First-principles data

GeBr4 (P21/c) was studied in DFT (LDA) (remark: doubtful), where its hole mass (harmonic mean over directions) equals 3.238 m_e.
InN2Sc (No. 31) (+0.8% uniaxial strain along [001]) was studied in r2SCAN+D3(BJ), where its theoretical band gap equals 1.87 eV.
CaMgP4V2 (No. 123) was studied in MACE-MPA-0 (machine-learned potential), where its elastic constant C44 equals 30.05 GPa, its Poisson's ratio (Hill average) equals 0.247, its longitudinal speed of sound in a polycrystal equals 6.076 km/s, its transverse speed of sound in a polycrystal equals 3.522 km/s and its elastic Debye temperature equals 448.6 K.
Within DFT-PBEsol, rutile WO2 (P42/mnm) (-1.2% biaxial strain in the (001) plane) (remark: doubtful) is found to have a density of states within about 0.2 eV of the Fermi level of 0.266 states/eV per atom.
Within revPBE, CdMg3O4 (No. 221) is found to have an energy of formation of -2.21 eV per atom.
Within SevenNet-0 (machine-learned potential), Hf2V (No. 164) (remark: doubtful: it relaxed to a cell whose proportions differ from the given one's by over 8%) is found to have a volume of 19.5 Å³ per atom.
In the lab, HfO3Pb (Pbam) shows a volume of 13.97 Å³/atom (diffraction). cubic HfO3Pb (No. 221) was studied in MACE-MPA-0 (machine-learned potential), where its volume equals 14.4 Å³ per atom.
In2S2Se (No. 164) was studied in PBE+D3(BJ), where its volume equals 27.1 Å³ per atom.
Hf3N8Zr3 (No. 166) was studied in HSE06@PBE, where its theoretical band gap equals 1.86 eV.
In the lab, TiSi2 (Fddd) shows a volume of 14.14 Å³/atom (diffraction). TiSi2 (Fm-3m) was studied in vdW-DF-cx, where its volume equals 17.6 Å³ per atom.
MgSe4Y2 (No. 156) (at 1.5 GPa) was studied in optB88-vdW, where its theoretical band gap equals 0.20 eV.
Within PBE+D3(BJ), CO5Sc2 (No. 44) is found to have a volume of 11.6 Å³ per atom.
willemite-II N4Si3 (No. 220) (-1.5% biaxial strain in the (001) plane, other dimensions held) was studied in GFN1-xTB (tight binding), where its energy relative to the unstrained cell equals 7.210 meV/atom and its mean in-plane stress, positive in tension equals -7.611 GPa.
Within MACE-MPA-0 (machine-learned potential), O8TiV2W (No. 10) (-3% uniaxial strain along [001]) is found to have a volume of 11.0 Å³ per atom.
Within DFT-PBEsol, Al10TiW (No. 149) (-1% uniaxial strain along [0001]) is found to have a volume of 15.5 Å³ per atom.
Cd2IP (No. 156) was studied in DFT-PBEsol, where its density equals 5.131 g/cm³, its mean distance to the nearest neighbour equals 2.593 Å, its lattice constant a equals 4.349 Å, its lattice constant c equals 7.562 Å and its mean distance from the Cd site to its first shell of neighbours equals 2.497 Å.
As3Ga4In4Sb5 (No. 25) was studied in PET-OMat-S (machine-learned potential), where its volume equals 30.7 Å³ per atom.
Within PW91, Si2TiZr (No. 31) (-4.5% biaxial strain in the (001) plane) is found to have a density of states within about 0.2 eV of the Fermi level of 0.336 states/eV per atom.
akimotoite (MgO3Si) was studied in DFT (LDA) (remark: doubtful), where its hole mass (harmonic mean over directions) equals 2.206 m_e.
BiO10TaV2 (No. 6) was studied in DFT-PBE, where its lattice constant a equals 3.999 Å, its lattice constant b equals 3.835 Å, its lattice constant c equals 12.82 Å, its density equals 5.505 g/cm³, its mean distance to the nearest neighbour equals 1.836 Å and its β of the conventional cell equals 90.20 °.
KAgH2O2 (Amm2) was studied in SevenNet-l3i5 (machine-learned potential), where its volume equals 14.0 Å³ per atom.
Within DFT-HSE06, PbSrHf2O6 (P4mm) (on the lattice of PbSrTi2O6) is found to have a theoretical band gap of 4.89 eV.
Within revPBE, O6RbW2 (No. 227) (remark: doubtful: the average over energy may be far from the value at the Fermi level itself, and can even change the other way) is found to have a density of states within about 0.4 eV of the Fermi level of 0.500 states/eV per atom.
FeNiO2 (No. 123) (-1.5% biaxial strain in the (001) plane) was studied in MACE-MPA-0 (machine-learned potential), where its volume equals 10.1 Å³ per atom.